DFT results

When 2H-InAgO2 is calculated with r2SCAN, the volume is 14.8 Å³ per atom. In the lab, InAgO2 (R-3m) shows a volume of 14.63 Å³/atom (diffraction).
We ran r2SCAN on ScHfAu4 [C2/m] (shear strain of +1.5% between the [001] and [010] directions) and found that its density of states within about 0.2 eV of the Fermi level is 0.198 states/eV per atom, its energy relative to the unstrained cell is 1.337 meV/atom and its shear stress is 1.558 GPa.